Crystal; Space group; expt.; Method; Remark; Result
triclinic NbBa₂KS₄F₂; P-1, triclinic; -; r²SCAN+rVV10 with independent particles and HSE06's gap, where absorption reaches 1 per μm; by direct transitions alone, 0.24 eV above the indirect gap; E(α = 1 μm⁻¹) 3.44 eV
orthorhombic strontium calcium titanium oxide (SrCaTi₂O₆); Ama2, orthorhombic; -; HSE06; -; "calculated smallest direct band-gap energy E_g,dir 3.64 eV; density 4.59 g/cc"
tetragonal yttrium gold silicide (YAu₂Si₂); I4/mmm, tetragonal; -; PBEsol; -; "lowest zone-centre optical mode frequency 55 cm-1; ω_max(Γ) without LO-TO splitting 487 cm-1; in-phase vibration frequency of Y and its periodic replicas 112 cm-1"
tetragonal praseodymium(III) oxide; P-4m2, tetragonal; -; r2SCAN; 4f moments left out; net magnetic moment μ 0.00 μB per atom
orthorhombic yttrium sulfate; C222, orthorhombic; Y2(SO4)3 (Pbcn): volume 15.91 Å³/atom (diffraction); r2SCAN; -; volume 14.7 A^3/atom
monoclinic ruthenium tetraphosphide; C2/c, monoclinic; -; r²SCAN, of the electrons alone, at long wavelengths; -; "refractive index 3.955; optical birefringence 0.334"
orthorhombic PbSr₂Se₂S; Imm2, orthorhombic; -; r²SCAN+rVV10; -; net magnetic moment μ 0.00 μB per atom
orthorhombic titanium niobium molybdenum boride (TiNbMoB₂); Pmc2₁, orthorhombic; -; r2SCAN; -; "electron-phonon resistivity at room temperature along the direction of highest conductivity 6.52 uOhm cm; electrical resistivity anisotropy ratio (max/min) 2.52; Ziman resistivity ρ_e-ph at T = 77 K (r²SCAN) 0.61 uOhm cm; temperature coefficient of the phonon-limited resistivity at room temperature in r2SCAN 0.45 % per K; τ_Drude (300 K, r2SCAN) 28.7 fs; r2SCAN plasma frequency 4.01 eV"